CuZr (space group Cm) | DFT-PBEsol | a 6.426 Å | unit-cell parameter b 8.158 Å | c-axis length 5.321 Å | crystal density 7.618 g/cm^3 | mean nearest-neighbor separation 2.611 Å | β (conventional cell) 104.7 ° [experimental value: CuZr (amorphous): density = 7.3 g/cm³ (metallic glass)]
Ga3Al2PAs4 (space group R3m), -1% strain applied along the [0001] axis | DFT-PBE | a 4.034 Å | c-axis length 48.81 Å | crystal density 4.301 g/cm^3 | mean nearest-neighbor separation 2.446 Å | min. P–1NN distance 2.374 Å | maximum first-shell P–neighbour separation r_max 2.440 Å
NaBH8O7 (space group P-1), biaxial ε∥ = -1%, (001) plane | PBE+D3(BJ) | mean atomic volume 8.3 Å^3/atom [experimental value: unstrained NaBH8O7 (P-1): volume = 8.69 Å³/atom (diffraction)]
SrLaCuO4 (space group Cmmm), -1.6% biaxial strain in the (001) plane | DFT-r2SCAN | density of electronic states g(E) within roughly 0.4 eV on either side of the Fermi level 0.246 states/eV per atom | energy difference ΔE with respect to the unstrained lattice 5.411 meV atom⁻¹ | mean biaxial stress (tension positive) -4.077 GPa